| crystal | symmetry | case | theory | remark | result | experiment |
|---|---|---|---|---|---|---|
| Zn2S3 | I2_12_12_1, No. 24 | - | r2SCAN+rVV10 | - | net magnetization 0.00 μ_B/atom | - |
| CsFeSiO4 | Imm2, No. 44 | - | r²SCAN | - | net magnetization 0.00 μ_B/atom | - |
| rock-salt AlSb | - | non-spin-polarized | r2SCAN+rVV10 | - | atomic volume 23.3 Å³ per atom | AlSb (F-43m): volume 28.86 Å³/atom (diffraction) |
| CaFe2O4-type SrSm2O4 | - | - | r2SCANh | - | atomic volume 15.4 Å³ per atom | - |
| SiSe | Pnma, No. 62 | - | r2SCAN+rVV10 | - | D_calc 4.06 g/cc; energy above the lowest-energy combination of other phases 404 meV atom⁻¹; crystal binding energy relative to isolated atoms 3.73 eV per atom | - |
| Sr2Ru2O7 | Fd-3m | - | r²SCAN | - | D_calc 5.71 g/cc; energy above the lowest-energy combination of other phases 81 meV atom⁻¹; crystal binding energy relative to isolated atoms 5.17 eV per atom; DOS(EF) 0.23 per eV per atom | - |
| CoTe | P6_3/mmc, No. 194 | - | r²SCAN | - | maximum local magnetic moment 1.53 Bohr magnetons; net magnetization 0.00 T; Fermi-level spin polarization magnitude 0.00 %; magnetic energy difference ΔE = E_other − EFM (lowest-energy other order) -9.5 meV per magnetic atom | - |
| YGaMoO6 | Pna21 | - | r²SCAN | - | D_calc 5.69 g/cc; energy above the lowest-energy combination of other phases 30 meV atom⁻¹; crystal binding energy relative to isolated atoms 5.94 eV per atom | - |
| GaV2O4 | I41/amd | - | r2SCAN+U | - | DOS(EF) 0.13 per eV per atom | - |
| MgSc2O4 | Fd-3m, No. 227 | - | HSE | - | calculated band gap 5.73 eV | - |
| FePb2Sb | P2_1/m, No. 11 | - | r2SCAN+rVV10 | - | net magnetization 0.00 μ_B/atom | - |
| Ba3B2Te6 | R-3c, No. 167 | - | diffusion Monte Carlo on cohesion (with LDA's fixed nodes, against r2SCAN) | - | diffusion Monte Carlo correction to the cohesive energy 0.05 eV per atom | - |
| Ag2InAs | P63/mmc | - | r2SCAN+rVV10 | - | atomic volume 21.7 Å³ per atom | - |
| Na2TeO3 | P2_1/c, No. 14 | - | G0W0 from r2SCAN | - | offset of the lowest direct bandgap above the fundamental bandgap in one-shot GW before excitonic corrections 0.06 eV | - |
| Cu2HfRuS5 | P2_1/c, No. 14 | - | r2SCAN+rVV10 | - | D_calc 5.87 g/cc; energy above the lowest-energy combination of other phases 86 meV atom⁻¹; crystal binding energy relative to isolated atoms 4.96 eV per atom; DOS(EF) 0.35 per eV per atom | - |
| Cu2RuWO6 | Pc | - | r²SCAN | - | calculated band gap 0.00 eV | - |
| Pd2VSe2 | P-3m1 | - | a learned potential, on a structure that the potential relaxed and DFT didn't | - | MLIP-relaxed volume (no DFT relaxation) 17.27 Å³ per atom; E_f (MLIP energy and geometry, not DFT-relaxed) -0.260 eV per atom; MLP-predicted formation energy with respect to competing phases for a structure relaxed by the MLP only, without DFT 294 meV atom⁻¹ | - |
| WFeC | Pnma | - | r²SCAN | - | atomic volume 10.4 Å³ per atom | - |
| Nb2VO4 | Pbcn, No. 60 | - | r2SCAN+U | - | net magnetization 0.00 μ_B/atom | - |
| Be3(BO3)(CO3)(OH) | P1 | - | a learned potential, Reuss's bound at 300 K, on a structure that the potential relaxed and DFT didn't | - | KR (300 K, MLIP) 97.8 GPa | - |
| Tb2Ru2O7 | Fd-3m, No. 227 | - | r2SCAN+U | - | formation energy -2.47 eV per atom | - |
| BaAu2NbS4 | P1, No. 1 | - | r²SCAN | - | energy above the lowest-energy combination of other phases 48 meV atom⁻¹; DOS(EF) 0.11 per eV per atom | - |
| Yb2CuGe4O12 | P-1, No. 2 | - | r2SCAN+U | not an altermagnet | spin polarisation of the current along its most favourable direction 0.00 %; maximum altermagnetic spin splitting 0.00 eV; average AM spin splitting 0.000 eV | - |
| TmMn2Si2C | P4/mmm | - | r²SCAN | - | D_calc 7.14 g/cc; energy above the lowest-energy combination of other phases 83 meV atom⁻¹; DOS(EF) 0.33 per eV per atom | - |
| RbOsO4 | I41/amd | - | r²SCAN | - | net magnetization 0.00 μ_B/atom | - |
| MnTiO3 | R3c | - | r²SCAN | - | D_calc 4.70 g/cc; energy above the lowest-energy combination of other phases 37 meV atom⁻¹; crystal binding energy relative to isolated atoms 6.08 eV per atom | density 4.68 g/cm³ (LiNbO3 structure (MnTiO3-II)) |
| SrSiAs2 | I-42d, No. 122 | - | r²SCAN | - | shear elastic modulus 21 GPa; modulus of elasticity 55 GPa | - |
| Zn4Fe19O32 | Cm | - | r2SCAN+U | - | atomic volume 10.9 Å³ per atom | - |
| Ti2GeO2 | P63/mmc | - | r²SCAN | - | atomic volume 12.7 Å³ per atom | - |
| φ-Mn3Al10 | - | - | r²SCAN | - | maximum local magnetic moment 2.34 Bohr magnetons; net magnetization 0.00 T; Fermi-level spin polarization magnitude 0.00 %; magnetic energy difference ΔE = E_other − EFM (lowest-energy other order) -33 meV per magnetic atom | - |
| PbTa4O11 | R32, No. 155 | - | r2SCANh | - | net magnetization 0.00 μ_B/atom | - |
| HfZr2Se4 | Pnnm, No. 58 | - | r2SCAN+rVV10 | - | formation energy -1.51 eV per atom | - |